| formula | symmetry | case | theory | remark | atomic volume [Å^3/atom] | observed |
|---|---|---|---|---|---|---|
| orthorhombic SnPd | - | under biaxial strain of +0.5% in the (010) plane | MACE-MPA-0 (machine-learned potential) | - | 20.0 | unstrained SnPd (Pnma): volume = 18.74 Å³/atom (diffraction) |
| MnSr2S4 | I4/mmm | under biaxial strain of +1.2% in the (001) plane | DFT-PBEsol | - | 22.0 | - |
| Ga4CuRu | Pmmm | under biaxial strain of -0.75% in the (001) plane | DFT (LDA) | - | 14.8 | - |
| MoSSe | P63mc | under biaxial strain of +2.25% in the (0001) plane | GFN1-xTB (tight binding) | doubtful: it relaxed to a cell whose proportions differ from the given one's by over 8% | 19.7 | - |
| V2Hf3Se6Te4 | P3m1 | - | PBE+D3(BJ) | - | 24.0 | - |
| wolframite-type scandium niobate | - | - | SevenNet-l3i5 (machine-learned potential) | - | 12.1 | - |
| AlSc2YN4 | P4mm | - | DFT-PBE | - | 11.9 | - |
| Zr10Al3P3 | P-62m | - | DFT-PBE | - | 19.5 | - |